DFT results

According to r2SCAN, quasi-harmonic to first order, TiVN in #129 has a c-axis CTE at 300 K (r2SCAN) of 8.3 ppm/°C.
According to r²SCAN, the (100) surface of Ni5Rh4 in I4/mmm has a γ_surf of 2.37 J m-2.
At the r²SCAN level, Hf₂AgN (101̄2) in #194 shows a γ_surf of 1.85 J m-2.
At the evGW0 from r2SCAN level, AgCd₂GaSe₄ in #8 shows a minimum direct band gap (evGW0) of 0.63 eV. In the lab, AgCd2GaSe4 (Pmn21) shows a band gap of 1.7 eV (293 K, optical absorption edge).
According to r²SCAN, the (001) surface of Zn15MoO16 in Cm has a γ_surf of 0.95 J m-2.
According to r²SCAN, InPF₆ (022̄1) in #166 has a γ_surf of 0.10 J m-2.
At the r2SCAN+rVV10 level, Zn₂PN₃ in #36 shows an E_f of -0.60 eV per atom.
According to HSE06, as a correction to r2SCAN+rVV10, BaBe(PO₄)F (010) in #9 has an ionisation energy calculated with HSE06 of 8.50 eV and an EA (HSE06) of 0.26 eV.
At the r2SCAN+rVV10 level, Ta₅Mo in #123 shows an atomic volume of 17.4 Å³ per atom.
According to r2SCAN (on a learned potential's structures, which DFT didn't relax again where its forces were small, with any size correction from that potential's own relaxations), Ba4PtO6 in R-3c has a lowest energy barrier for long-range migration of interstitial Cu of 0.889 eV.
At the a search for surface states (r2SCAN) level, kesterite-type Ag₂ZnGeS₄ (remark: may differ on a face or cut of like energy; a learned potential puts a cut that couldn't be used 0.11 J/m² lower) shows a calculated energy depth to which empty surface states extend into the bandgap of 0.00 eV, a calculated in-gap extent of occupied surface states above the bulk VBM of 0.32 eV and a calculated part of the energy gap Eg taken up by surface states of 0.32 eV.
At the r2SCAN+rVV10 level, Sr4SiAs4 in P-43n shows a calculated bandgap energy of 1.41 eV.